Simulation summary

DFT (r2SCAN) run on Mn3Co20B6 in Fm-3m, neutral vacancy on the Mn sublattice, 4a site (0, 0, 0), Mn-rich conditions finished: unrelaxed formation energy E_f = 1.97 eV, Δμ_tot = -1.4 μ_B
hybrid DFT (HSE06) run on rutile SnO2 in P42/mnm, pair made of a Zn-on-Sn substitution and a Nb-on-Sn substitution finished: M_tot (q = +1) = 2 μ_B, M_tot (q = 0) = 1 μ_B, M_tot (q = -1) = 0 μ_B
hybrid DFT (HSE06) run on GeS in P4/nmm, (103) facet, S-terminated, with Ge and S beneath, from the bulk band edges finished: ionisation energy = 4.7 eV; vs experimental value: GeS (orthorhombic (GeS-type, Pnma)): ionisation energy = 5.7 eV (photoemission)
DFT (r2SCAN) run on ZrNbO4 in I41md, (101) facet, terminated by a half-occupied layer of Nb, with O and NbO2 beneath finished: electron work function = 3.6 eV